DFT results

Calculations on hcp gold with EAM (force field) yield a volume of 17.0 Å³/atom. Experiment gives it a volume of 17.77 Å³/atom (diffraction).
With PBEsol, we obtain for SnSiO₄ (space group #65) ((001) in-plane biaxial strain of -3%) a volume of 9.6 Å³/atom.
Calculations on Mg₅SSe₃Te (space group #44) with PET-OMat-S (machine-learned potential) yield a volume of 27.5 Å³/atom.
With SevenNet-l3i5 (machine-learned potential), we obtain for the yttrium lutetium ruthenium carbide YLuRu₆C₄ (space group #191) ((0001) in-plane biaxial strain of +1.5%) a volume of 12.8 Å³/atom.